| crystal | space group | case | measured | theory | remark | result |
|---|---|---|---|---|---|---|
| GaIrMgTi | F-43m, no. 216 | - | - | LDA | - | electron effective mass m* 0.84 mₑ |
| S₂Ti | R-3m, no. 166 | in the HfS₂ lattice | - | r2SCAN+D3(BJ) | - | average nearest-neighbour interatomic distance 2.476 Å; average distance from the Ti site to its 6 nearest neighbors 2.476 Å |
| tetrataenite (FeNi) | - | - | Fe0.5Ni0.5 (alloy, Fm-3m): saturation moment per atom = 1.65 μB (magnetisation) | r²SCAN | - | net spin moment 1.8 Bohr magnetons per atom |
| LaMg₄ | I4/m, no. 87 | - | - | PET-MAD-S 1.6 (machine-learned potential) | - | volume 26 A^3/atom |
| BaSnSrTe₃ | C2/m, no. 12 | - | - | MACE-MPA-0 (machine-learned potential) | - | volume 39 A^3/atom |
| AsP₇Sr₅ | Cm, no. 8 | - | - | PET-OMAD-S (machine-learned potential) | - | formation energy from the elements -0.9 eV atom⁻¹ |
| Co₃RhZn₄ | P4/mmm, no. 123 | in the RhPt₃Zn₄ lattice | - | HSE06 | doubtful: the cell isn't fully relaxed | DOS within ~0.2 eV of E_F 0.341 states/eV per atom; spin polarisation of the electronic states near the Fermi level -13.84 %; largest local spin magnetic moment μ_spin 1.918 μB |
| AlCoNbNi | F-43m, no. 216 | - | - | PBEsol | - | minimum optical phonon frequency ω_min at the Γ point (imaginary modes negative) 109.9 cm⁻¹ |
| Sc3Zr | Pmm2 | - | - | PBEsol | - | formation energy from the elements 0.0 eV atom⁻¹ |
| CdF₆SrZn | P312, no. 149 | under biaxial strain of +2% in the (0001) plane | - | r²SCAN | without LO-TO splitting | highest phonon wavenumber at q = 0 (without LO–TO splitting) 423 cm⁻¹ |
| MnFe2Co3 | P4/mmm | +1.2% biaxial strain in the (110) plane | - | r²SCAN | - | calculated band gap 0.0 eV |
| AgCuSe₄SiZn | I-4, no. 82 | under biaxial strain of +0.5% in the (100) plane | - | HSE06 | - | volume 23 A^3/atom |
| Y2Ga2AlN5 | R3m | - | - | r2SCAN+rVV10 | - | calculated band gap 1.8 eV |
| AlCaPd | P4/nmm, no. 129 | - | - | PET-MAD-S 1.6 (machine-learned potential) | - | formation energy from the elements -0.7 eV atom⁻¹ |
| Ga₂In₅P₇ | Imm2, no. 44 | - | - | PBEsol | - | formation energy from the elements -0.2 eV atom⁻¹ |
| CuLaSb | P6₃mc, no. 186 | in the LaPtSb lattice | - | r²SCAN | - | DOS within ~0.2 eV of E_F 0.877 states/eV per atom; direction-averaged Drude plasma frequency 3.240 eV; ab-plane unscreened plasma frequency 3.367 eV; intraband plasma frequency ω_p (E ∥ c) 2.971 eV; ρ_0λ averaged over transport directions 15.51 10⁻¹⁶ Ω m²; (ρλ)_ab 15.76 10⁻¹⁶ Ω m² |
| W2GaSi3 | P4mm | - | - | PET-OMat-S (machine-learned potential) | - | G_VRH 129.5 GPa; modulus of elasticity (Hill average) 317.8 GPa; second-order elastic constant C11 297.6 GPa; second-order elastic constant C12 170.4 GPa; second-order elastic constant C13 111.8 GPa; second-order elastic constant C33 361.8 GPa |
| MgCdZn5Te7 | R3m | - | - | PBEsol | - | formation energy from the elements -0.4 eV atom⁻¹ |
| La₄O₈Pd₃ | I4/mmm, no. 139 | - | - | PBEsol | without LO-TO splitting | highest phonon wavenumber at q = 0 (without LO–TO splitting) 600 cm⁻¹ |
| ordered Cs₀.₅Rb₀.₅S | Imm2, no. 44 | - | - | r²SCAN | doubtful | m_h* (harmonic average over directions) 2.607 mₑ |
| ordered Cs₀.₅Rb₀.₅InI₃ | Cm, no. 8 | - | - | r²SCAN | - | bulk modulus B_0 4 GPa |
| AlInNiPd | F-43m, no. 216 | - | - | PBEsol | doubtful: two programs disagree under PBEsol | electron-phonon resistivity at 300 K 12 micro-ohm cm |
| HfO₆PtSr₂ | C2/m, no. 12 | - | - | SevenNet-l3i5 (machine-learned potential) | - | bulk modulus B_0 170 GPa |
| As₂Ca₃P | P-62m, no. 189 | +1.5% uniaxial strain parallel to [0001] | - | SevenNet-0 (machine-learned potential) | - | E_strained − E_unstrained 0.962 meV per atom; σ (uniaxial, tension positive) 0.779 GPa |